First-principles data

| compound | space group | case | experiment | functional | remark | result |
|---|---|---|---|---|---|---|
| CdPtW | P4/nmm | (001) biaxial strain, ε = -3% | - | MACE-MPA-0 (machine-learned potential) | - | energy relative to the unstrained cell 31.73 meV/atom; mean in-plane stress, positive in tension -10.61 GPa |
| MgZnO2 | P-3m1 | at 10 GPa | MgZnO2 (alloy, P63mc): band gap = 4.5 eV (film) | PBE0 | - | computed smallest direct gap 4.761 eV |
| OsRb₂O₂F₄ | C2/m | - | - | SevenNet-l3i5 (machine-learned potential) | - | volume 17.3 Å³/atom |
| Ga₇N₃SbAs₃ | R3 | - | - | r2SCAN | - | hole mass (harmonic mean over directions) 0.880 m_e; energy of mixing from Ga7N3As4 and Ga7N3Sb4 in the R3 structure 16.20 meV/atom |
| AlAu₂Mg | P4/mmm | - | - | AM05 | - | volume 16.6 Å³/atom |
| MgGeTeO₆ | P312 | - | - | r2SCAN | doubtful | hole mass (harmonic mean over directions) 3.006 m_e |
| V₃ZrC₂N₂ | Pmmm | - | - | HSE06 | doubtful: it includes the strain energy of another functional's geometry | formation energy -0.87 eV/atom |
| Cu₄ScLi | F4̄3m | - | - | LAK | doubtful: it includes the strain energy of another functional's geometry | formation energy -0.11 eV/atom |